Computed values

crystal	space group	case	theory	remark	result	lab value
Zn3Mg4O7	R3m	-	PBEsol	-	hole eff. mass (directional harmonic avg.) 1.198 m_e	-
methane	I-43m	under an applied pressure of 0.5 GPa	r²SCAN+D3(BJ)	doubtful: two programs disagree under rVV10	hole eff. mass (directional harmonic avg.) 1.791 m_e	-
C46H54Si2	P-1	-	non-SCC DFTB+LJ (tight binding)	doubtful	hole eff. mass (directional harmonic avg.) 3.966 m_e	-
MgSn3O4	I4mm	+2.4% shear strain between [110] and [001]	rev-vdW-DF2	-	hole eff. mass (directional harmonic avg.) 0.921 m_e; elastic strain energy 0.487 meV atom⁻¹; shear component of the stress tensor 0.347 GPa	-
Cs6TeSO8F2	F-43m	(111) biaxial strain, ε = -1.5%	r2SCAN	doubtful	hole eff. mass (directional harmonic avg.) 3.892 m_e	-
Zn6SSe2Te3	Amm2	-	LDA	-	hole eff. mass (directional harmonic avg.) 0.174 m_e	-
Cd3BeMg2Te6	P3m1	(0001) biaxial strain, ε = -1%	r2SCAN	-	hole eff. mass (directional harmonic avg.) 0.344 m_e; elastic strain energy 1.593 meV atom⁻¹; mean in-plane stress σ_∥ (positive = tensile) -0.722 GPa	-
InBi2S4I	C2/m	(001) biaxial strain, ε = -3%	PBEsol	-	hole eff. mass (directional harmonic avg.) 0.582 m_e; elastic strain energy 12.67 meV atom⁻¹; mean in-plane stress σ_∥ (positive = tensile) -2.560 GPa	-
Ba3As2S8	P-3m1	-	LDA	-	hole eff. mass (directional harmonic avg.) 0.733 m_e; optical transition energy (median) 5.564 eV	-
BiMgKF6	P312	under an applied pressure of 3 GPa	PBEsol	-	hole eff. mass (directional harmonic avg.) 4.350 m_e	-
tungsten disulphide	P-6m2	+1.5% biaxial (0001) strain at constant perpendicular cell length	r²SCAN+D3(BJ)	-	hole eff. mass (directional harmonic avg.) 0.659 m_e; elastic strain energy 7.549 meV atom⁻¹; mean in-plane stress σ_∥ (positive = tensile) 4.351 GPa	WS2 (single-layer 2H, P63/mmc): hole mass 0.45 m_e (monolayer, doped, 85 K, ARPES)
ZnHg3Mg2S6	P3m1	under an applied pressure of 1 GPa	PBEsol	-	hole eff. mass (directional harmonic avg.) 0.276 m_e	-
scheelite-type zirconium orthosilicate	-	(110) biaxial strain, ε = +0.75%	r2SCAN	-	hole eff. mass (directional harmonic avg.) 1.630 m_e; elastic strain energy 1.320 meV atom⁻¹; mean in-plane stress σ_∥ (positive = tensile) 3.218 GPa	-
Au2Cs4PAs	Amm2	-	r2SCAN	-	hole eff. mass (directional harmonic avg.) 0.895 m_e; modulus of rigidity (Hill average) 6.08 GPa; polycrystalline Young's modulus (Hill) 16.44 GPa; ν_VRH 0.352; polycrystalline P-wave velocity 2.123 km s⁻¹	-
TiZrRb4As4	I222	-	r2SCAN	-	hole eff. mass (directional harmonic avg.) 0.412 m_e; modulus of rigidity (Hill average) 8.08 GPa; polycrystalline Young's modulus (Hill) 21.59 GPa; ν_VRH 0.336; polycrystalline P-wave velocity 3.000 km s⁻¹	-
tetragonal calcium titanium oxide perovskite	-	-0.75% strain applied along the [001] axis	PBEsol	doubtful	hole eff. mass (directional harmonic avg.) 1.957 m_e	-
HHgOF	Pmn21	-	r2SCAN	doubtful	hole eff. mass (directional harmonic avg.) 1.429 m_e	-
lithium persulfide	P63/mmc	(0001) biaxial strain, ε = +4.5%	PBEsol	doubtful	hole eff. mass (directional harmonic avg.) 0.794 m_e	-
PdSe2Br6	P-1	-	rVV10	-	hole eff. mass (directional harmonic avg.) 1.086 m_e; modulus of rigidity (Hill average) 5.10 GPa; polycrystalline Young's modulus (Hill) 13.85 GPa; ν_VRH 0.357	-
C4H6N6S3	C2/c	-	rVV10	-	hole eff. mass (directional harmonic avg.) 1.935 m_e; modulus of rigidity (Hill average) 7.95 GPa; polycrystalline Young's modulus (Hill) 20.62 GPa; ν_VRH 0.297	-
Zn4MgSe2Te3	R3m	-1% strain applied along the [11-20] axis	PBEsol	-	hole eff. mass (directional harmonic avg.) 0.230 m_e; elastic strain energy 0.570 meV atom⁻¹; σ (uniaxial, tension positive) -0.626 GPa	-
InSbF6	R-3	-	PBEsol	doubtful: two programs disagree under PBEsol	hole eff. mass (directional harmonic avg.) 3.571 m_e	-
InCdLiSe3	Cm	(010) biaxial strain, ε = +2%	PBEsol	doubtful	hole eff. mass (directional harmonic avg.) 0.371 m_e	-
C10H6O2	P-1	-	r²SCAN+D3(BJ)	-	hole eff. mass (directional harmonic avg.) 1.631 m_e	-
In2Mg3O6	R3m	-	LDA	doubtful	hole eff. mass (directional harmonic avg.) 2.340 m_e	-
AgLuS2	I41md	under an applied pressure of 3 GPa	SCAN	-	hole eff. mass (directional harmonic avg.) 0.518 m_e	-
SnAu2BaSeS3	P1	-	PBEsol	-	hole eff. mass (directional harmonic avg.) 0.482 m_e	-
lead zirconate titanate 50/50	Pmm2	(001) biaxial strain, ε = +0.75%	PBEsol	doubtful	hole eff. mass (directional harmonic avg.) 0.528 m_e	-
BaGa2P2O7	R32	on the lattice of BaGa2B2O7	r2SCAN	doubtful: a control may not isolate what it is meant to, or may not be quite as described	hole eff. mass (directional harmonic avg.) 1.810 m_e	-
ScTiTaO6	P-31c	-	TPSS	-	hole eff. mass (directional harmonic avg.) 1.161 m_e	-
TaBi2NaO6	R3	ordered R3 structure with 50% unlike-atom pairs	PBEsol	doubtful	hole eff. mass (directional harmonic avg.) 2.902 m_e	-
InK2CsBr4	I4/mmm	under an applied pressure of 4 GPa	LDA	-	hole eff. mass (directional harmonic avg.) 0.327 m_e	-